r²SCAN run on Sr29La2O32 (space group I4/mmm) finished: theoretical E_gap = 3.59 eV
r²SCAN+U+rVV10 run on Li2Mo2O7 (space group C2/c), (010) surface finished: surface energy per unit area = 0.43 J/m^2
r²SCAN run on Ge4Sc (space group Cmcm), (010) slab finished: surface energy per unit area = 0.50 J/m^2
HSEsol run on AgInSSe (space group I212121) finished: net magnetization = 0.00 μB per atom
r²SCAN run on Al6O24Pb2Si6Sn (space group P-3) finished: mean surface energy of the equilibrium morphology = 0.62 J/m^2, Wulff area ratio A_{hkl}/A_total for the dominant form = 42 %, flatness of the equilibrium crystal habit = 2.21, elongation ratio of the Wulff shape = 1, Wadell sphericity of the Wulff polyhedron = 0.81, formation energy ΔEf for a 5 nm crystallite = -2.792 eV/atom
an estimate of Ce³⁺'s light (PBEsol ΔSCF and a learned potential's force constants) run on Al2Ca3Hf2O12Si (space group I-42d) finished: predicted Stokes shift ΔS of the Ce³⁺ activator = 0.22 eV, est. emission FWHM per band (Ce³⁺ doublet, 300 K) = 200 meV
r²SCAN run on ScNiCu2 (space group Pmmn), (201) surface, no spin finished: WF = 4.09 eV
r²SCAN run on Al12Cd4PbS21 (space group Fmm2) finished: cell volume per atom = 23.1 Å3/atom
r²SCAN run on Ga4IrSr (space group Pmma), (001) slab finished: surface energy per unit area = 0.86 J/m^2
r²SCAN+rVV10 run on K3Sr16Sm5SbAsS22 (space group Cm) finished: density = 4.03 g/cc, formation energy ΔEcp relative to the most competing phases = 30 meV/atom
HSE06 run on CsZr6BCl14 (space group Cmce) finished: theoretical E_gap = 1.82 eV
DD-r²SCANH with spin-orbit coupling run on Be4TeSe3 (space group Pmn21) finished: theoretical E_gap = 4.01 eV
r²SCAN run on Mg7Sc2 (space group R3m), (10-11) slab finished: surface energy per unit area = 0.77 J/m^2
HSE06 run on Os2P7Sb (space group P1) finished: theoretical Eg^dir = 1.18 eV
r²SCAN run on CdAs2O6 (cadmium metaarsenate) (space group P-31m), (10-11) slab finished: surface energy per unit area = 0.91 J/m^2
r²SCAN+rVV10 run on CaCsGeTe3 (space group P-31m) finished: density = 4.35 g/cc, formation energy ΔEcp relative to the most competing phases = 8 meV/atom, cohesive energy of the solid = 3.49 eV/atom
r²SCAN+rVV10 run on Bi17GdSSe18Te17 (space group P1) finished: incompressibility = 28 GPa
r²SCAN run on AgPt3Sn4 (space group Cmce), (110) slab finished: surface energy per unit area = 0.85 J/m^2
HSE06 run on KNaTe4Tl2 (space group P4/mcc) finished: theoretical Eg^dir = 0.29 eV, theoretical band gap including spin-orbit coupling = 0.12 eV
r²SCAN run on cubic tricobalt tetroxide finished: net magnetization = 0.00 μB per atom
HSE06 run on Gd7O32SiTiV7 (space group Fmm2) (remark: the magnetic order is undecided) finished: net magnetization = 0.15 μB per atom
r²SCAN run on BW3 (space group Cmcm) finished: cell volume per atom = 13.2 Å3/atom
r²SCAN+rVV10 run on Cs3S12Sc8 (space group P2/m) finished: cell volume per atom = 23.5 Å3/atom
r²SCAN+U+rVV10 run on CuSe2O5 (copper diselenite) (space group C2/c) finished: largest atom-resolved magnetic moment = 0.69 Bohr magnetons, volume magnetization μ0M = 0.00 T, ferromagnetic stabilization energy relative to the lowest competing magnetic order = -17 meV per magnetic atom [measured: ordered moment = 0.52 μB (for Cu, at 6 K, by neutron diffraction, on a single crystal)]